Task: estimate the r²SCAN result for BiF3 in Ama2.
Answer: clamped-ion permittivity ε<sub>∞</sub> computed with the r2SCAN functional 3.31

Task: estimate the PBE result for Sc<sub>3</sub>RuC<sub>4</sub> in Immm.
Answer: heat of formation -0.47 eV/atom

Q: What does r²SCAN give for Na2IrH7 in Imm2?
A: The cell volume per atom is 10.5 Å³ per atom.

Task: estimate the r2SCAN+U result for Cd<sub>2</sub>Cr<sub>2</sub>O<sub>5</sub> in C2/m.
Answer: cell volume per atom 11.7 Å³ per atom

Q: What does r2SCAN+D4 give for LiBi3O4I2 in Amm2?
A: The net magnetization is 0.00 μB per atom.

Task: estimate the r²SCAN result for Fe2(SO4)3 in R-3.
Answer: heat of formation -1.50 eV/atom
As measured, it has a formation enthalpy of -2583 kJ/mol, or -1.5748 eV/atom (298.15 K).

Task: estimate the r2SCAN+rVV10 result for Li5O2(O2) in C2/m (remark: the magnetic order is undecided).
Answer: max. atomic moment 0.45 Bohr magnetons, magnetization 0.15 T and energetic preference for ferromagnetism over the lowest-lying alternative ordering 0.0 meV per magnetic atom

Q: What does PBEsol give for MnPt(CN)3 in C2/m?
A: The density is 4.65 g/cm³.

Task: estimate the r2SCAN+rVV10 result for VO(PO4) in P4/nmm.
Answer: shear modulus G 48 GPa and Young's modulus (Y) 119 GPa

Q: What does r²SCAN give for ReScEuH6 in F-43m, #216?
A: The compression modulus is 79 GPa.

Task: estimate the r²SCAN result for LiYSi in P-62m (nonmagnetic calculation).
Answer: compression modulus 65 GPa

Task: estimate the HSE06+D3 result for SiS<sub>2</sub> in P4<sub>1</sub>2<sub>1</sub>2.
Answer: heat of formation -0.67 eV/atom
Measurements on SiS2 (Ibam) find a formation enthalpy of -250 kJ/mol (298 K, thermochemical tables).

Task: estimate the r²SCAN result for CsZnAs in P6<sub>3</sub>/mmc.
Answer: net magnetization 0.00 μB per atom

Task: estimate the r2SCAN+U result for LiPdCrF<sub>6</sub> in P-31c.
Answer: density 4.52 g/cm³ and ΔE vs. competing phases -13 meV atom⁻¹

Task: estimate the HSE06 result for NaMgI<sub>3</sub> in R-3.
Answer: theoretical E<sub>g</sub> 4.37 eV

Q: What does r2SCAN+rVV10 give for vacancy-ordered double perovskite K<sub>2</sub>PdCl<sub>6</sub> in Fm-3m?
A: The cell volume per atom is 24.8 Å³ per atom.
In the lab, it shows a volume of 24.86 Å³/atom (diffraction).